At the rigid-ion Morse (force field) level, high quartz (silica) shows a ΔE relative to P41212 of -46.20 meV/atom. According to HSE06@PBE, lithium digermanate (Li₂Ge₂O₅) (Ccc2) has a calculated Eg (direct) of 5.404 eV. At the TASK level, Al3 B1 N4 (P3m1) shows a calculated Eg (direct) of 5.354 eV. At the PBEsol level, Ag10 Ba1 La1 (Pmmm) shows a V/N of 21.7 A^3/atom. According to LDA, wurtzstannite CZTS has a ΔE relative to I4̄ of 9.76 meV/atom. According to r2SCAN+rVV10, As2 Br2 Pt1 Zr1 (Pm) (lattice fixed to that of ZrPtP₂Br₂) has a calculated energy band gap of 0.00 eV. According to PBEsol, zinc-blende cadmium sulphide ((111)-plane biaxial strain: +1.5%) has a min. optical phonon freq. at Γ (imag. as negative) of 226.8 cm^-1. At the PBE level, IrCuHg2 (P4/mmm) (remark: doubtful) shows a c-axis lattice parameter of 7.088 Å. According to r2SCAN, Mg4 O8 Sn1 Zr1 (P2/m) ((001)-plane biaxial strain: +4.5%) has a calculated energy band gap of 3.71 eV. At the PET-OMat-S (machine-learned potential) level, Ni1 Pt1 W2 (Pmmm) ((001)-plane biaxial strain: +0.5%) (remark: without LO-TO splitting) shows a highest phonon wavenumber at q = 0 (without LO–TO splitting) of 213 cm^-1. At the r2SCAN+rVV10 level, OII-hafnia ((100)-plane biaxial strain: -1.5%) shows a calculated energy band gap of 3.72 eV. Experimentally, unstrained HfO2 (monoclinic, P21/c) has a band gap of 5.7 eV. At the PBE+D3(BJ) level, Sr3Fe2O5I2 (I4/mmm) shows a magnetic moment of 0.65 μB/atom. According to PBEsol, Ge2 N4 Si1 (Cc) ((100)-plane biaxial strain: +3%) has a V/N of 11.1 A^3/atom. According to PBE, rubidium graphite (RbC₈) (Fddd) (-0.75% uniaxial strain parallel to [010]) has a V/N of 13.6 A^3/atom. According to PBE+D3, beta-sodium disulfide (P6₃/mmc) ((112̄0)-plane biaxial strain: -1.5%) has an electron effective mass m* of 0.53 m_0. According to PBE+D3, Ca1 P2 Zn2 (P3̄m1) ((112̄0)-plane biaxial strain: +1.5%) has a hole effective mass mh* harmonically averaged over directions of 0.228 m_0, an energy relative to the unstrained structure of 4.019 meV/atom and a mean biaxial stress (tension positive) of 2.255 GPa. At the revTPSS level, γ-copper iodide (F4̄3m) shows an electron effective mass m* of 0.16 m_0. In the lab, it shows an electron mass of 0.3 m_e (quoted handbook value). At the PBE level, Ag1 Ge1 Li1 S3 (P2₁) shows a length of lattice vector a of 6.830 Å, a lattice parameter b of 6.372 Å, a c-axis lattice parameter of 6.909 Å, a density of 3.591 g/cm³, a mean NN distance of 2.306 Å and a β angle of the conventional unit cell of 119.3 °. At the MACE-MPA-0 (machine-learned potential) level, Ba1 O6 Re1 Sn1 Sr1 (P3m1) shows a min. optical phonon freq. at Γ (imag. as negative) of -128.7 cm^-1. At the MACE-MPA-0 (machine-learned potential) level, Pb3Si5 (Amm2) shows a Hill-averaged shear modulus GH of 9.84 GPa and an isotropic Young's modulus in the Voigt–Reuss–Hill (VRH) scheme of 27.54 GPa. At the GFN1-xTB (tight binding) level, C1 N1 Ti2 (R3̄m) ((0001)-plane biaxial strain: +1%) shows a V/N of 9.6 A^3/atom. According to PBEsol, L12 PtNi3 (Pm-3m) has a V/N of 11.7 A^3/atom. According to PBE, Ga2Se3 (R-3c) (at 2 GPa) has a N(EF) of 0.013 states/eV per atom. According to PBE0@PBE, aluminum thiophosphate (AlPS₄) (I4̄) has a calculated Eg (direct) of 4.585 eV. At the r2SCAN level, Cu4In3AlO8 (P2/m) (+0.5% uniaxial strain along [001]) shows a length of lattice vector a of 5.553 Å, a lattice parameter b of 3.178 Å, a c-axis lattice parameter of 11.73 Å, a density of 6.122 g/cm³, a mean NN distance of 1.910 Å and a minimum first-shell coordination distance d_min of Cu of 1.842 Å. According to PBEsol, Fe3 Pb4 Ru1 (R3) (lattice fixed to that of RuFe₃Sn₄) has a density of states within about 0.2 eV of the Fermi energy of 0.984 states/eV per atom, an electron spin polarization in an energy window around EF of -61.12 % and a highest spin moment of any atom of 1.738 μB. At the PBEsol level, yttrium niobate (YNbO₄) (P2/c) (relaxed from the Pc structure) shows a shortest Nb–X distance (X any atom) of 1.858 Å. According to SCAN, wurtzite gallium phosphide has a V/N of 20.5 A^3/atom. When GaP (F-43m) is measured, the volume is 20.24 Å³/atom (diffraction). According to PBE, tantala (Ta₂O₅) (Pmmn) ((100)-plane biaxial strain: -1%) (remark: doubtful: the cell's symmetry or starting geometry may have kept it from a lower structure) has a V/N of 14.0 A^3/atom. Experiment gives unstrained Ta2O5 (Pmmm) a volume of 12.73 Å³/atom (diffraction). At the PBEsol level, Li3 Mn3 O8 Sb1 (C2/m) shows a minimum first-shell coordination distance d_min of O of 1.934 Å and a first-shell O bond distance (max.) of 2.408 Å. According to PBEsol, Ca1 Li4 Mg1 Si2 (R3m) (+2% biaxial strain in (0001), no Poisson relaxation) has a mean NN distance of 2.698 Å, a minimum first-shell coordination distance d_min of Ca of 2.858 Å and a first-shell Ca bond distance (max.) of 3.382 Å. At the PBEsol level, ScCo3C (Pm-3m) shows a longitudinal sound speed in the polycrystalline material of 7.219 km s⁻¹, a transverse wave speed cT in a polycrystalline solid of 3.861 km s⁻¹ and an elastic-constant Debye temperature TD of 583.8 K.